Computed values

At the PET-OMat-S (machine-learned potential) level, ordered PbS<sub>0.75</sub>Se<sub>0.25</sub> [P4/mmm] shows a V/N of 27.9 Å^3/atom.
At the r²SCAN level, Ti<sub>3</sub>Pt<sub>2</sub>CoAl<sub>3</sub> [P-62m] (remark: without LO-TO splitting) shows a top zone-centre optical mode of 366 1/cm.
At the r²SCAN level, Cd<sub>2</sub>InPN<sub>4</sub> [Pmn2<sub>1</sub>] (lattice parameters set to Mg<sub>2</sub>InPN<sub>4</sub> values) shows an average nearest-neighbor distance ⟨d<sub>NN</sub>⟩ of 1.797 Å and an average distance from the Cd site to its 4 nearest neighbors of 2.140 Å.
According to PET-OMat-S (machine-learned potential), ordered Ga<sub>0.75</sub>Al<sub>0.25</sub>N [Amm2] (uniaxial strain ε = +1.5% along [001]) has a strain-induced change in total energy of 1.441 meV atom⁻¹ and a uniaxial stress (+ tensile, − compressive) of 2.750 GPa.
At the PBEsol level, MgGa<sub>2</sub>Se<sub>4</sub> [P-42m] shows a c<sub>33</sub> of 50.51 GPa, a c<sub>44</sub> of 21.99 GPa, a Poisson's ratio from the Hill-averaged bulk and shear moduli of 0.292, a v<sub>L</sub> (polycrystal) of 3.813 km s⁻¹, a transverse sound velocity v<sub>t</sub> of the polycrystalline aggregate of 2.067 km s⁻¹ and a Debye temperature from elastic wave velocities of 235.4 K.
According to LDA, Zr<sub>3</sub>Mo [Immm] has an average DOS within approximately ±0.2 eV of the Fermi level of 1.089 states/eV per atom and a mean Fermi velocity ⟨v<sub>F</sub>⟩ of 3.550 10⁵ m/s.
According to PBEsol, ZrNiSi [Imma] has an E<sub>form</sub> of -0.81 eV/atom.
According to r²SCAN, Bi<sub>3</sub>GaP<sub>4</sub> [Pm] has a V/N of 29.2 Å^3/atom.
According to MACE-MPA-0 (machine-learned potential), Mo<sub>5</sub>Sn [Cmmm] has an E<sub>form</sub> of 0.16 eV/atom.
At the r²SCAN level, TiNbSi2 [Pmc21] shows an E<sub>form</sub> of -0.71 eV/atom.
According to r²SCAN, Cd2GeO4 [I-42m] has a CBM effective mass of 0.28 m_0. As measured, Cd2GeO4 (amorphous) has an electron mass of 0.33 m_e.
At the MS-PBEl level, ZnSnBi<sub>2</sub> [I-42d] (uniaxial strain ε = -0.75% along [001]) shows an average DOS within approximately ±0.2 eV of the Fermi level of 0.105 states/eV per atom.
At the MS2 level, Rb2TeS2 [Cmc21] (remark: doubtful: it includes the strain energy of another functional's geometry) shows an E<sub>form</sub> of -0.95 eV/atom.
According to N12, Na2BaSrBi2 [P-4m2] has an orientationally averaged effective hole mass (harmonic average) of 0.979 m_0, a G<sub>VRH</sub> of 9.29 GPa, a VRH Young's modulus of 24.19 GPa, a c<sub>11</sub> of 32.86 GPa and a c<sub>12</sub> of 15.44 GPa.
According to LDA (VWN), CrIr<sub>3</sub> [Pm-3m] ((110) plane strained biaxially by -1.5%) has a magnetic moment per atom of 0.28 Bohr magnetons per atom.
According to PBEsol on HSE06 bands + spin-orbit coupling, Al2NP [Pmc21] (-1.5% uniaxial strain along [010]) has an electron mobility (directional average, 300 K) of 797.5 cm²/Vs, a μ<sub>n</sub> (∥ stress, 300 K) of 734.1 cm²/Vs, an electron mobility μ<sub>e</sub> at 300 K averaged over directions normal to the stress axis of 829.2 cm²/Vs, a 300 K hole mobility μ<sub>p</sub>, avg. over crystal directions of 110.0 cm²/Vs, a hole mobility along the stress direction at 300 K of 11.17 cm²/Vs and a mean hole mobility transverse to the applied stress at 300 K of 159.5 cm²/Vs.
At the PBEsol level, Zn3S2Te [P63mc] (remark: doubtful: the gap is so narrow that the bands may be inverted) shows a CBM effective mass of 0.11 m_0.
According to LDA, In<sub>3</sub>Y<sub>2</sub>SbTe<sub>6</sub> [Cm] (remark: doubtful: it includes the strain energy of another functional's geometry) has an InYTe<sub>2</sub>–InSbTe<sub>2</sub> mixing energy (R3m endmembers as reference) of 10.93 meV atom⁻¹.
At the SCAN+rVV10 level, SrAgLaIn [P4mm] shows an average DOS within approximately ±0.2 eV of the Fermi level of 0.708 states/eV per atom.
According to HSE06+D3, LuHAt<sub>2</sub> [P6<sub>3</sub>/mmc] (external pressure of 4 GPa) has a relative volume change of -12.33 %.
According to TM, ZnS [P3m1] has a calculated energy gap of 2.30 eV. In experiments on ZnS (zincblende, F-43m), the band gap is 3.66 eV (300 K, direct).
According to HISS, InAl<sub>5</sub>As<sub>3</sub>Bi<sub>3</sub> [P3m1] (lattice parameters set to InAl<sub>5</sub>As<sub>3</sub>Sb<sub>3</sub> values) has a calculated lowest direct bandgap of 0.788 eV.
According to r²SCAN, Zn3CdS4 [Amm2] has a V/N of 22.0 Å^3/atom.
According to PBEsol, TiVNi [I4mm] (lattice parameters set to TiNbNi values) has a phonon-limited basal-plane resistivity at 300 K of 78.38 μΩ-cm, a phonon resistivity ρ<sub>ph</sub> parallel to c at T = 300 K of 72.91 μΩ-cm, a λ<sub>e</sub>-ph of 0.721 and a mean free path of electrons at 300 K of 1.902 nm.
At the LDA+SOC level, HfCo<sub>2</sub>Ag [P4/mmm] shows an average DOS within approximately ±0.4 eV of the Fermi level of 0.966 states/eV per atom, a largest atomic spin magnetic moment of 0.461 μB and a max. abs. orbital moment on a single atom of 0.038 μB.
At the r²SCAN level, Pd<sub>2</sub>P<sub>4</sub>S<sub>11</sub>O [P2] shows a calculated energy gap of 1.36 eV.
According to HSE06, LaHfCu<sub>2</sub> [P4/mmm] (remark: without LO-TO splitting) has a top zone-centre optical mode of 157 1/cm.
According to r²SCAN, Ba<sub>3</sub>NbSn<sub>2</sub>O<sub>9</sub> [P-3m1] (remark: without LO-TO splitting) has a top zone-centre optical mode of 638 1/cm.
At the HSE06 level, ordered Mg<sub>0.25</sub>Hg<sub>0.5</sub>Zn<sub>0.25</sub>Se [R3m] (lattice parameters set to MgHg<sub>2</sub>ZnS<sub>4</sub> values) (remark: without LO-TO splitting) shows a top zone-centre optical mode of 355 1/cm.
At the r²SCAN level, AgGaSe<sub>2</sub> [P4<sub>2</sub>/m] (remark: without LO-TO splitting) shows a top zone-centre optical mode of 287 1/cm. Experimentally, AgGaSe2 (I-42d) has a highest zone-centre phonon of 254.8 cm⁻¹ (Raman scattering).
According to PBEsol, D03 Cu<sub>3</sub>Al (uniaxial strain ε = +0.75% along [111]) has an average DOS within approximately ±0.2 eV of the Fermi level of 0.267 states/eV per atom, a mean Fermi velocity ⟨v<sub>F</sub>⟩ of 11.72 10⁵ m/s, a strain-induced change in total energy of 0.562 meV atom⁻¹ and a uniaxial stress (+ tensile, − compressive) of 2.042 GPa.
According to r2SCAN+D3(BJ), ordered Al<sub>0.25</sub>Ga<sub>0.75</sub>SeF [P3m1] has a wavenumber of the lowest-lying optical phonon at the Brillouin zone centre (negative if imaginary) of 59.39 1/cm, an average ε<sub>∞</sub> of 4.218, an isotropically averaged refractive index n(λ → ∞) of 2.054 and a birefringence Δn (n<sub>e</sub> − n<sub>o</sub>) of -0.537.